Computed values

When B20 NiSi (P213, no. 198) (+1.6% isotropic strain within the (001) plane) is calculated with r2SCAN meta-GGA, the mean atomic volume is 11.2 Å^3/atom. As measured, unstrained NiSi (Pnma) has a volume of 12.10 Å³/atom (diffraction).

When Ge2SiN4 (P21/m, no. 11) is calculated with GLLB-SC, the hole effective mass mh* harmonically averaged over directions is 1.736 m_e.